DFT results

Calculations on CuH [P63mc] with DFT (PBEsol) yield a bulk modulus K of 128 GPa. Measurements on it find a bulk modulus of 72.5 GPa (298 K, DAC XRD compression).

Calculations on Ag2WO4 [Pnn2] with RPBE yield a theoretical bandgap of 1.84 eV. Experimentally, it has an optical gap of 3.22 eV (at an unstated temperature, on a commercial sample).

Calculations on monoclinic GeP with B3LYP (remark: it relaxed far from the starting structure) yield a unit cell dimension a of 24.162 Å, a b of 3.679 Å, a unit cell dimension c of 12.774 Å and a β angle of 128.39 °. In experiments on GeP (C2/m), a = 15.195, b = 3.634, c = 9.194 Å (single crystal, single-crystal X-ray diffraction, on the paper's own axes).

With PET-OMat, Reuss's bound at 300 K, on a structure that the potential relaxed and DFT didn't, we obtain for Nb [Im-3m] a bulk modulus K of 166 GPa. Experimentally, it has a bulk modulus of 171 GPa (isothermal, K' fixed at ultrasonic value, high-pressure X-ray diffraction).

Calculations on La3CuGeSe7 [P63] (cell and ions relaxed in r2SCAN+rVV10) with hybrid DFT (HSE06) yield a theoretical bandgap of 2.16 eV. In experiments on it, the band gap is 2.0 eV (hexagonal, approximate value).

Calculations on BiCuOSe [P4/nmm] with SCAN yield a G (polycrystalline average) of 32.7 GPa, an isotropic Young's modulus of 86.7 GPa, an isotropic Poisson's ratio of 0.328, a single-crystal elastic constant C11 of 150 GPa, a single-crystal elastic constant C12 of 64.2 GPa and a single-crystal elastic constant C13 of 60.7 GPa. In the lab, BiCuOSe (P4/nmm) shows a Young's modulus of 78.8 GPa (polycrystal, 298 K, ultrasonic pulse echo) and a Poisson's ratio of 0.25 (298 K).

With HSE06+D3, we obtain for TiBr2 [P-3m1] a unit cell dimension a of 3.792 Å and a unit cell dimension c of 6.088 Å. In experiments on TiBr2 (P-3m1), a = 3.629, c = 6.492 Å (CdI2 type).

With optB88-vdW, we obtain for A15 V3Sn a V spin magnetic moment m_s of 0.00 μ_B.